Calculations on Zr2Ti2PbSn (I4mm) with r2SCAN meta-GGA yield a cell volume per atom of 21.3 Å^3/atom.

With RS-DDH, we obtain for MgZn2O3 (I-4m2) (+1% biaxial strain parallel to (001)) a theoretical band gap of 3.76 eV. In experiments on MgZn2O3 (alloy, P63mc), the band gap is 3.99 eV (film, optical transmission).

Calculations on CdZn4O5 (I-4m2) with GW (G0W0@HSE06) yield a theoretical band gap of 2.27 eV.

With DFT (PBEsol), we obtain for Cs3Ta2BiO9 (P-3m1) a cell volume per atom of 14.4 Å^3/atom.

Calculations on CaPtSi (P4/nmm) with DFT (PBEsol) yield a lowest Γ-point phonon frequency excluding acoustic modes (imaginary reported as negative) of 61.15 cm⁻¹.

Calculations on NaCaCdInBr6 (R3) with DFT (PBEsol) yield an electron effective mass m* of 0.66 m₀.

Calculations on WIrGe (F-43m) with r2SCAN meta-GGA yield a density ρ of 14.41 g/cm^3, a mean nearest-neighbour distance of 2.560 Å, a cell parameter a of 5.913 Å and a mean bond length between the W site and its 4 nearest neighbours of 2.560 Å.

With vdW-DF-cx, we obtain for CsKAgSb (P21/m) (-2.4% biaxial strain parallel to (001)) a cell volume per atom of 36.0 Å^3/atom.

Calculations on Bi8Te9S3 (Pm) with r2SCAN+D3(BJ) yield a density ρ of 7.244 g/cm^3, a mean nearest-neighbour distance of 2.853 Å, a cell parameter a of 11.93 Å, a length of lattice vector b of 4.257 Å, a c-axis length of 13.17 Å and a conventional unit-cell parameter β of 90.56 deg.

With BEEF-vdW, we obtain for CaAl2Te4 (I422) an electron effective mass m* of 0.30 m₀.

Calculations on NbPt2Al (P4/mmm) with r2SCAN+rVV10 yield a DOS within ~0.2 eV of EF of 0.609 states/eV per atom, a mean magnitude of the group velocity on the Fermi surface of 4.364 10⁵ m/s, a ħω_p (directional average) of 5.812 eV, a ħω_p,ab of 6.157 eV, an unscreened plasma frequency along c of 5.052 eV and an orientation-averaged ρλ product of 9.235 10⁻¹⁶ Ω m².

With HSE06 hybrid DFT, we obtain for Sc2InGaO6 (P-3m1) (remark: without LO-TO splitting) a top zone-centre optical mode of 666 cm⁻¹.

Calculations on YRhPt (Imma) with DFT (PBEsol) yield a cell volume per atom of 17.7 Å^3/atom.

With revTPSS, we obtain for YIrH6 (R-3m) a cell volume per atom of 8.2 Å^3/atom.

Calculations on Y3AuNiCuAl3 (P-6) with PET-OMat-S (machine-learned potential) yield a K0 of 85 GPa.

Calculations on Nb2TaIr (P42/mmc) with PET-MAD-S 1.6 (machine-learned potential) yield a K0 of 180 GPa.

With DFT-LDA, we obtain for Sc2AlHg (Fm-3m) a formation energy of -0.50 eV/atom.

Calculations on rhombohedral bismuth(III) selenide (-1.2% uniaxial deformation along [11-20]) with sX-LDA yield a theoretical band gap of 0.65 eV. Experimentally, unstrained Bi2Se3 (quintuple-layer structure, R-3m) has a band gap of 0.3 eV (ARPES).

With DFT (PBEsol), we obtain for MoNb2AlC2 (P3m1) an elastic constant C33 of 368.2 GPa, an elastic constant C44 of 156.1 GPa, an isotropic Poisson ratio (VRH) of 0.238, a longitudinal wave speed cL in a polycrystal of 7.556 km/s, an aggregate shear-wave velocity VS of 4.429 km/s and a Debye temperature from elastic constants of 624.1 K.

Calculations on LaGa2Cu3O6 (C2/m) with MACE-MPA-0+D3(BJ) (machine-learned potential) yield a Debye temperature from elastic constants of 375.9 K.

With optB88-vdW, we obtain for rubidium hydride (P63/mmc) a cell volume per atom of 24.3 Å^3/atom. As measured, RbH (Fm-3m) has a volume of 27.50 Å³/atom (diffraction).

With PET-MAD-S 1.6 (machine-learned potential), we obtain for Hg6SSe4Te (P3m1) a cell volume per atom of 30.1 Å^3/atom.

Calculations on CdZn7Se2Te6 (Pmm2) with HSEsol yield a theoretical min. direct gap of 1.773 eV.

With r2SCAN meta-GGA, we obtain for Mg6ZrO8 (Fm-3m) (remark: without LO-TO splitting) a top zone-centre optical mode of 689 cm⁻¹.

Calculations on Bi4O7 (P-1) with DFT (PBEsol) (remark: doubtful) yield a static relative permittivity of 38.2.

Calculations on IrRh (P4/mmm) with HISS yield a DOS within ~0.2 eV of EF of 0.736 states/eV per atom and a mean magnitude of the group velocity on the Fermi surface of 7.633 10⁵ m/s.

Calculations on K2SrSnS4 (I-42m) (-1.5% biaxial strain parallel to (001)) with SevenNet-0+D3(BJ) (machine-learned potential) yield a strain energy Es of 1.815 meV atom⁻¹ and a mean in-plane normal stress in the tension-positive convention of -0.770 GPa.

Calculations on CaBiN (Pmmn) with SCAN+rVV10 yield a formation energy of -0.59 eV/atom.

Calculations on Ba2Br5 (Ibam) (ε_biax = -2.25% in the (001) plane, all other strains zero) with r2SCAN meta-GGA yield a lowest Γ-point phonon frequency excluding acoustic modes (imaginary reported as negative) of 46.16 cm⁻¹.

Calculations on HfZrCu (I4mm) with r2SCAN meta-GGA yield a formation energy of -0.15 eV/atom.

Calculations on half-Heusler ScPtSb (F-43m) (-1% biaxial strain parallel to (110)) with PET-MAD-S 1.6 (machine-learned potential) yield a direction-averaged lattice contribution to the thermal conductivity at room temperature of 13.65 W m⁻¹ K⁻¹ and a Tr(κL)/3 at room temperature with zero isotopic mass variance of 13.74 W m⁻¹ K⁻¹.

Calculations on Hf2ScN (P63/mmc) (-1.2% uniaxial deformation along [11-20]) with DFT (PBEsol) yield a lowest Γ-point phonon frequency excluding acoustic modes (imaginary reported as negative) of 36.58 cm⁻¹.